Computed values

monoclinic Ti2SSe3 (P21/m); rVV10; volume 22.1 Å³ per atom
MnSnGe (I4mm); HSE06; largest spin moment on one atom 3.885 μB
Pd2In3 (P-3m1), -1% biaxial strain in the (10-10) plane; r2SCAN; density of states within about 0.2 eV of the Fermi level 0.270 states/eV per atom; mean in-plane stress, positive in tension -1.843 GPa
orthorhombic SrCu2O3 (Cmmm), +2.4% shear strain between [001] and [010]; r2SCAN; density of states within about 0.2 eV of the Fermi level 0.309 states/eV per atom; energy relative to the unstrained cell 0.486 meV/atom; shear stress 0.474 GPa
monoclinic Sc6S2Se2Te5 (C2/m), at 1 GPa; HSE06+D3; lattice constant a 20.43 Å; lattice constant b 3.939 Å; lattice constant c 10.17 Å; density 4.734 g/cm³; mean distance to the nearest neighbour 2.673 Å; shortest distance from Sc to its first shell of neighbours 2.447 Å
tetragonal Hf2FeCo (P4/mmm); LDA; density of states within about 0.2 eV of the Fermi level 0.871 states/eV per atom; mean Fermi velocity 3.056 10⁵ m/s; spin polarisation near the Fermi level 11.49 %; largest spin moment on one atom 0.295 μB
thiourea (CH4N2S) (Pnma), at 4 GPa; PET-OMat-S+D3(BJ) (machine-learned potential); volume 8.6 Å³ per atom [experiment: CH4N2S (Pnma) at ambient pressure: volume 11.27 Å³/atom (diffraction)]
rhombohedral Sb4Te3 (R-3m); SCAN+rVV10 (remark: doubtful: it includes the strain energy of another functional's geometry); energy of formation -0.06 eV per atom
orthorhombic Nb7C2N5 (Immm), +2% biaxial strain in the (010) plane; PBEsol; volume 11.0 Å³ per atom
bcc strontium, -1.5% biaxial strain in the (111) plane; optB88-vdW; calculated band gap 0.00 eV [experiment: unstrained Sr (Fm-3m): band gap 0 eV (a metal, no gap)]
tetragonal Zn5In2S8 (I-4m2); PBEsol; bulk modulus 59 GPa
Ga2TeSe, sheet; r2SCAN; mean in-plane Young's modulus of the sheet 70.50 N/m